Calculated properties

At the rMS-RPBEl level, neutral Pt_S (site 6 of 6) in trigonal HfNbPtS6 [P3m1] (cell size N_atoms = 36) shows a density of states within about 0.4 eV of the Fermi energy of 0.284 states/eV per atom.
According to PET-OMat-S (machine-learned potential), monoclinic Ca3PdNi(010) surface [P21/m] (8.3 Å thick layer) has a specific surface energy of 0.68 J m-2.
At the DFT-PBEsol level, tetragonal BaIr4In6 [I-42m] shows a volume of 22.1 Å^3/atom.
At the DFT-HSE06 level, rhombohedral Ti5Si(10-10) surface [R32] (8.6 Å thick layer) (remark: doubtful: it includes the strain energy of another functional's geometry) shows a specific surface energy of 2.24 J m-2.
At the DFT-r2SCAN level, neutral Os_i in tetragonal PbOsO3 [I41/amd] (cell size N_atoms = 40) shows a density of states within about 0.4 eV of the Fermi energy of 0.517 states/eV per atom.
According to DFT-r2SCAN, C_B in cubic Hf2Ru6B [Fm-3m] (substitution level 1/4) has a substitution energy of 0.29 eV.
According to PET-MAD-S 1.6 (machine-learned potential), rhombohedral CsAuF6(11-20) surface [R-3m] (16.1 Å thick layer) has a specific surface energy of 0.09 J m-2.
According to optB88-vdW, W_Zr in tetragonal ZrTa2Si2 [P4/mbm] (substitution level 1/6) (remark: doubtful: it includes the strain energy of another functional's geometry) has a substitution energy of 1.60 eV.
According to PET-OMat-S (machine-learned potential), tetragonal HfZr5Au2N2 [I4/mmm] has an incompressibility of 161 GPa.
According to r2SCANh, Na2NiO2 [Cmc21] has a calculated largest E_g near the Fermi energy of 2.848 eV and a calculated gap between the highest occupied and lowest unoccupied levels of 2.848 eV.
According to HISS, monoclinic La3Co2Ge4(010) surface [C2/m] (6.2 Å thick layer) has a vacuum work function of 3.38 eV.
According to MS-PBEl, trigonal Ca3Al4Sn2 [P31m] has a density of states within about 0.4 eV of the Fermi energy of 0.325 states/eV per atom.
At the DFT-r2SCAN level, the (110) surface of Y3Cu [P4/mmm] (7.3 Å film) shows a specific surface energy of 1.02 J m-2.
Experiment gives bulk Rb2ZrCl4Br2 (alloy, Fm-3m) an optical gap of 3.78 eV (optical band gap). According to DFT-HSE06, the (101) surface of Rb2ZrCl4Br2 [I4/m] (17.9 Å film) has a calculated E_g of 4.60 eV.
At the DFT (LDA) level, neutral V_As (next to 4 In) in monoclinic In5Ga2As3Sb4 [Cm] (42 atoms per supercell, pure elements as reference) (remark: doubtful: it includes the strain energy of another functional's geometry) shows an energy of formation of 2.33 eV.
At the DFT-r2SCAN level, orthorhombic Pb3SeTe2(100) surface [Pmmn] (8.9 Å thick layer) shows a calculated direct gap E_g,dir of 1.164 eV.
According to DFT-HSE06, orthorhombic Cs3AuGe4(100) surface [Pmmn] (7.1 Å thick layer) has a mean NN distance of 2.881 Å, a distance between the top and bottom atomic planes of the slab of 5.011 Å and a minimum nearest-neighbour distance of 2.525 Å.
According to DFT-HSE06, neutral V_Ti (site 4 of 5) in orthorhombic Ti12InSn3 [Pmmm] (cell size N_atoms = 32) has a density of states within about 0.4 eV of the Fermi energy of 1.027 states/eV per atom.
At the DFT-r2SCAN level, neutral V_Na in post-perovskite NaZnF3 [Cmcm] (cell size N_atoms = 30) (remark: doubtful) shows a total spin moment m_s of the cell of 0.996 Bohr magnetons.
At the r2SCAN+D4 level, neutral Li_i in hexagonal LaH3O3 (28 atoms per supercell, pure elements as reference) (remark: doubtful: it includes the strain energy of another functional's geometry) shows an energy of formation of 0.61 eV.
At the DFT-PBEsol level, Cr substituting for V in V2MoSi [P42/mmc] (1 in 16) shows a substitution energy of 0.21 eV.
At the DFT-r2SCAN level, orthorhombic Hf9BiSi5 [Amm2] (pair arrangement: intermediate) shows an a-axis lattice constant of 11.12 Å, a lattice parameter b of 10.03 Å, a unit-cell edge length c of 10.14 Å and a minimum distance between the two bismuth atoms of 3.625 Å.
According to DFT-HSE06, a (110) slab of AgIn5 (~9 Å thick) has a calculated E_g of 0.00 eV.
At the DFT-HSE06 level, tetragonal InAl3Sb4 [I-42m] shows a calculated largest E_g near the Fermi energy of 1.597 eV and a calculated gap between the highest occupied and lowest unoccupied levels of 1.597 eV.